First-principles data

| compound | symmetry | case | functional | remark | result | measured |
|---|---|---|---|---|---|---|
| MnTiSe3 | R3m, no. 160 | 2D form, thickness 1 layer | rev-vdW-DF2 | not the ground state | average nearest-neighbor distance 2.535 Å; thickness between the outermost atoms 6.332 Å; cell length a 3.586 Å | - |
| Pb2SSe (110) | P4/mmm, no. 123 | slab thickness = 6.0 Å | TPSS | - | IP 4.32 eV | - |
| layered lithium cobalt dioxide | - | neutral interstitial H, biaxially strained by +2% in the (0001) plane, supercell of 28 atoms, pure-element chemical potentials | PBE | - | defect formation enthalpy ΔHf 1.31 eV | - |
| Heusler MnFe2Al | Fm-3m | Zn substituting for Fe, 1 in 16 | PBEsol | not the ground state | energy of substitution 0.98 eV | - |
| Ti2NbVO8 | P1, no. 1 | - | r2SCAN | - | DOS within ~0.4 eV of EF 0.233 states/eV per atom; spin polarization near the Fermi level 70.76 %; largest atomic spin magnetic moment 1.332 μ_B | - |
| MoB-type tungsten monoboride | - | - | PET-OMAD-S (machine-learned potential) | - | E_f -0.41 eV per atom | formation enthalpy = -63 kJ/mol (α, tetragonal Bg α-MoB-type, 298 K) |
| CoFe | P-6m2, no. 187 | - | PBE | - | average volume per atom 11.4 Å^3/atom | CoFe (Pm-3m): volume = 11.66 Å³/atom (diffraction) |
| dizirconium silicide | I4/mcm, no. 140 | Ta substituting for Zr, Ta doping level: 25% | PBE | - | DOS within ~0.4 eV of EF 0.475 states/eV per atom | - |
| Th3Co3Sn2Pb | Amm2, no. 38 | - | r2SCAN | - | DOS within ~0.4 eV of EF 0.448 states/eV per atom; mixing enthalpy with respect to P-62m ThCoSn and P-62m ThCoPb -3.792 meV atom⁻¹ | - |
| Ta2W2Se7Te | P1, no. 1 | - | LDA | - | DOS within ~0.4 eV of EF 0.487 states/eV per atom | - |
| CoNiCu2 | I-4m2, no. 119 | - | PBEsol | - | average volume per atom 10.8 Å^3/atom | - |
| LaLuZr2O7 | Imma | - | SevenNet-l3i5 (machine-learned potential) | - | average volume per atom 13.9 Å^3/atom | - |